Computed values

Crystal & Space group & Case & expt. & Functional & Remark & Result \\
\hline
Mg$_3$Ir$_2$Cu & Cmmm, No. 65 & - & - & DFT-PBEsol & - & density of electronic states g(E) within roughly 0.2 eV on either side of the Fermi level 0.237 states/eV per atom; G$_{VRH}$ 63.03 GPa; polycrystalline Young's modulus (Hill) 162.3 GPa; VRH Poisson's ratio 0.287; polycrystalline P-wave velocity 4.637 km s⁻¹; polycrystalline transverse sound velocity 2.533 km s⁻¹ \\
ZnAlAsSe & R3m, No. 160 & - & - & DFT-r2SCAN & - & electron effective mass m* 0.14 m_e \\
SnGeSi$_4$ & I$\bar{4}$m2, No. 119 & (001)-plane biaxial strain: -2.25%, cell clamped out of plane & - & GFN1-xTB (tight binding) & - & strain-induced change in total energy 14.00 meV per atom; average in-plane normal stress (+ tensile, − compressive) -4.434 GPa \\
NiFe & C2/m, No. 12 & - & Fe0.5Ni0.5 (alloy, Fm-3m): saturation moment per atom = 1.65 μB (magnetisation) & PBEsol+SOC & - & net magnetization 1.6 μ_B/atom \\
Mg$_2$NbPb & C2/m, No. 12 & - & - & HISS & - & calculated VBM–CBM gap 0.0 eV \\
CaLiP & P63/mmc & - & - & DFT-HSE06 & - & atomic volume 19 Å³ per atom \\
Ca$_3$Sr$_3$As$_4$P$_2$ & P$\bar{6}$2m, No. 189 & - & - & DFT-HSE06 & - & calculated VBM–CBM gap 0.4 eV \\
CaV$_2$O$_6$ (calcium metavanadate) & C2/m, No. 12 & -3% biaxial strain parallel to (001) & CaV2O6 (C2/m): a = 10.063, b = 3.674, c = 7.04 Å (powder, synchrotron X-ray diffraction, on the paper's own axes) & DFT-r2SCAN & doubtful: two programs disagree under PBEsol & a-axis length 9.809 Å \\
HfSnO$_4$ & Pmn2$_1$, No. 31 & - & - & DFT-r2SCAN & - & Debye temperature from elastic wave velocities 484.2 K \\
TiRhPtAl & I$\bar{4}$m2, No. 119 & - & - & DFT-HSE06 & - & atomic volume 14 Å³ per atom \\
Na$_6$OS$_2$ & P$\bar{3}$m1, No. 164 & - & - & SevenNet-l3i5+D3(BJ) (machine-learned potential) & - & formation energy from the elements -1.2 eV atom⁻¹ \\
MgCdSSe & Pmc2$_1$, No. 26 & - & - & PET-MAD-S 1.6 (machine-learned potential) & - & formation energy from the elements -1.2 eV atom⁻¹ \\
K$_2$CuIrH$_6$ & P$\bar{3}$m1, No. 164 & +1% biaxial strain parallel to (0001) & - & vdW-DF-cx & without LO-TO splitting & top zone-centre optical mode 1931 cm^-1 \\
BaSrAg$_4$Ge$_2$Si$_2$ & Amm2, No. 38 & +1.5% biaxial strain parallel to (001) & - & DFT-PBEsol & - & density of electronic states g(E) within roughly 0.2 eV on either side of the Fermi level 0.347 states/eV per atom; strain-induced change in total energy 3.249 meV per atom; average in-plane normal stress (+ tensile, − compressive) 1.603 GPa \\
CaO$_3$ & Aea2, No. 41 & (001)-plane biaxial strain: +1.5%, cell clamped out of plane & - & DFT-PBEsol & - & static k value 10 \\
CuAgB$_2$O$_4$ & C2, No. 5 & - & - & rVV10 & - & formation energy from the elements -1.6 eV atom⁻¹ \\
GaAl$_3$PAs$_3$ & R3m, No. 160 & - & - & DFT-HSE06 & - & calculated direct band gap 2.136 eV \\
Be$_2$SnGeP$_4$ & I$\bar{4}$, No. 82 & - & - & DFT-r2SCAN & - & formation energy from the elements -0.3 eV atom⁻¹ \\
VZn$_3$Cu$_2$ & P4/mmm, No. 123 & - & - & DFT-PBEsol & without LO-TO splitting & top zone-centre optical mode 261 cm^-1 \\
Mg3GeO & Imma & - & - & TPSS & doubtful: it includes the strain energy of another functional's geometry & formation energy from the elements -1.2 eV atom⁻¹ \\
Ag$_2$HgSiSTe$_3$ & Cm, No. 8 & - & - & PBEsol+U & - & electron effective mass m* 0.09 m_e \\
Al$_6$GaSb$_3$As$_4$ & R3m, No. 160 & - & - & HISS+SOC & - & calculated direct band gap 0.771 eV \\
YScCS & R3m, No. 160 & - & - & DFT-HSE06 & - & calculated VBM–CBM gap 0.4 eV \\
Cd$_3$ZnSeTe$_3$ & Cm, No. 8 & - & - & LDA+U & - & calculated VBM–CBM gap 0.3 eV \\